First-principles data

## Cd₃F₂Br₂Cl₂ (Fmmm)
LDA results
volume: 27 Å³ per atom

## ordered CdSe₀.₅Te₀.₅ (P4̄m2)
PBEsol results
bulk modulus: 46 GPa

## chalcopyrite magnesium silicon nitride
HSE06@PBE results
calculated band gap: 4.8 eV
experiment: MgSiN2 (wurtzite-type superstructure, orthorhombic, Pna21): band gap = 5.6 eV (powder, X-ray absorption and emission spectroscopy)

## GeSi3O8 (P-4), +2.4% biaxial strain in the (001) plane
PBEsol results
energy relative to the unstrained cell: 1.542 meV/atom
mean in-plane stress, positive in tension: 0.960 GPa

## hexagonal ZrP (P63/mmc)
PET-OMat-S (machine-learned potential) results
remark: without LO-TO splitting
highest zone-center phonon frequency: 372 cm⁻¹

## rock-salt PbTe (Fm-3m), +2.4% uniaxial strain along [001]
RPBE results
calculated band gap: 0.8 eV
experiment: unstrained PbTe (Fm-3m): band gap = 0.31 eV (direct)

## Zr₁₂MnCoTe₄ (P6̄2m), biaxial ε∥ = +1%, (0001) plane
LDA results
volume: 20 Å³ per atom

## Ru₂PtAg (P3m1), biaxial ε∥ = +3%, (0001) plane
r2SCAN results
lattice constant a: 2.829 Å
lattice constant c: 26.68 Å
density: 13.60 g/cm³
mean distance to the nearest neighbour: 2.693 Å
shortest distance from Ag to its first shell of neighbours: 2.829 Å
longest distance from Ag to its first shell of neighbours: 2.895 Å

## Ta₂Si₃C₅ (R3m)
SCAN results
remark: doubtful: it includes the strain energy of another functional's geometry
formation energy: -0.1 eV per atom

## ZrSiO4 (R-3m), at 6 GPa
rigid-ion Morse (force field) results
volume: 22 Å³ per atom
experiment: ZrSiO4 (I41/amd) at ambient pressure: volume = 10.97 Å³/atom (diffraction)

## Fe₄Mn (R3̄m), under an applied pressure of 4.5 GPa
MACE-MPA-0 (machine-learned potential) results
volume: 10 Å³ per atom

## CuGaTe₂ (copper gallium ditelluride) (R3m)
PBE results
volume: 29 Å³ per atom